DFT results

Q: What does scalar-relativistic LDA give for a two-atom system of uncharged Li and Hf in free space (lowest-energy state found, with respect to the isolated atoms) (remark: not checked against measurements; lacks spin-orbit coupling, which matters here)?
A: The interaction energy (2.2 Å apart) is -0.649 eV and the interaction energy (2.4 Å apart) is -0.948 eV.

Q: What does r²SCAN+rVV10 give for the reaction O-H* + SiH2I2 → O-SiHI2* + H2 (first ligand exchange) on a-SiO2 slab with a surface OH concentration of 4.1 per nm² (1.45 nm² surface cell) (remark: one patch of a glass that a learned potential made)?
A: The length of the new Si-O bond in the product is 1.64 Å and the length of the new H-O bond in the product is 0.97 Å.

Q: What does r²SCAN with a full core hole give for an O atom (neighbours In at 2.08 Å (which has 5 O), In at 2.12 Å (5 O), In at 2.33 Å (6 O), In at 2.34 Å (6 O)) in low-density non-crystalline InGaZnO4 (mass density 5.53 g/cm³) (pristine structure from quench run 1, 1 eV line broadening, absolute energy scale set by the measured peak of ZnO) (remark: not checked against measurements; a learned potential made the glass)?
A: The peak cross-section of the O K-edge absorption (1st of 2 peaks) is 1.27 Mb and the peak cross-section of the O K-edge absorption (2nd of 2 peaks) is 0.60 Mb.

Q: What does rev-vdW-DF2//r²SCAN+rVV10 give for the etch step (*Si)SiCl3 → *SiCl + SiCl2(g) (SiCl2 leaving) on Si(111) with one H on each top Si atom (surface unit cell of 1.15 nm²) (remark: not checked against measurements)?
A: The reaction energy (to the adsorbed products, before desorption) is 1.41 eV.

Q: What does r²SCAN on r²SCAN+rVV10 geometries give for a surface Mo atom (bonded to O and 10 Mo, and to Cl of the adsorbate; 1.1 Å below the adsorbate-free surface's top heavy atom; one of 2 alike) beside adsorbed atomic Cl on Mo(110) surface with a 1/2 ML (2×1) oxygen overlayer in threefold sites (surface coverage 0.89 nm⁻²)?
A: The Bader charge of Mo (ground state) is 0.48 e, the Bader charge of Mo (with the core hole, counting its charge) is 0.04 e and the range of the initial-state Mo 3d5/2 shifts over the like atoms (highest less lowest) is 0.10 eV.

Q: What does LAK on r²SCAN geometries give for an In atom (bonded to 5 O at 2.08 to 2.23 Å) in amorphous indium gallium zinc oxide with an atomic ratio of In:Ga:Zn = 3:1:1 (melt-quench model no. 4, without defects) (remark: such values missed their lab check, which had only other elements; a learned potential made the glass)?
A: The quadrupole coupling C_Q of ¹¹⁵In is 218 MHz.

Q: What does RPBE give for Mg2Ni3P (magnesium nickel phosphide) (space group R-3m, #166)?
A: The lattice constant a is 5.0384 Å and the lattice constant c is 10.9514 Å.
As measured, it has a = 4.971, c = 10.961 Å (X-ray diffraction).

Q: What does r2SCAN give for an In atom (bonded to 5 O; 3.27 Å from the defect) at interstitial H (charge +1; as a hydroxyl; nearest metals In at 2.4 Å, In at 2.7 Å, In at 2.8 Å, In at 2.9 Å and In at 3.3 Å) in a-In-Zn-O (cation ratio In:Zn = 2:1) (remark: not checked against measurements; a learned potential made the glass; without the cell's charged background, about 0.2 eV higher per unit of positive charge; with the core hole its sign may differ)?
A: The initial-state In 1s binding-energy shift (relative to its element's mean in the defect-free film) is -0.30 eV and the initial-state In 1s binding-energy shift (relative to the same atom without the defect) is -0.06 eV.

Task: estimate the G0W0 from r²SCAN + r²SCAN relaxation energies result for tin on the hafnium site in o-hafnia (space group Pca2_1, #29) (remark: the host's gap may be too narrow; the carriers probably lie mostly on the host's atoms; not converged with the cell's size; not checked against measurements).
Answer: transition level above valence band (0/-2) 4.49 eV

Task: estimate the rev-vdW-DF2//r²SCAN+rVV10 result for the reaction C6H6N* + H* → aniline at a full inhibitor layer of aniline (bound by aniline + OH* → C6H6N* + H2O; 3.6 per nm²) on wurtzite-type CoO(0001) surface with a bridging OH coverage of 5.7 nm⁻² (model of the native oxide of Co) (1.40 nm² surface unit cell) (remark: r2SCAN+rVV10 missed its lab check on layers' densities and losses; other bonds change too; this method nearly closes the oxide's gap).
Answer: reaction energy (to the separated products) 1.27 eV and desorption energy of the gaseous product 0.94 eV

Q: What does r2SCAN give for mode I cleavage on (11-20) in silicon nitride (space group P6_3/m, #176) (β-Si3N4 structure) (remark: this method missed its lab check; leaves out plastic flow and lattice trapping)?
A: The Griffith mode-I fracture toughness (lowest over the crack front's directions) is 1.23 MPa m^0.5 and the Griffith mode-I fracture toughness (highest over the crack front's directions) is 1.26 MPa m^0.5.

Q: What does HSE06 give for tantalum on the dysprosium site in dysprosia (space group Ia-3, #206) (24d Wyckoff site with 6 oxygen neighbors, average site–O distance 2.28 Å) (remark: spin-orbit coupling matters here, and is left out; less sure for a partly filled d or f shell; a charge may not be stable; the host's gap may be too narrow)?
A: The transition level above valence band (+2/+1) is 4.63 eV, the transition level below conduction band (+2/+1) is 0.84 eV, the transition level above valence band (+1/0) is 4.74 eV and the transition level below conduction band (+1/0) is 0.73 eV.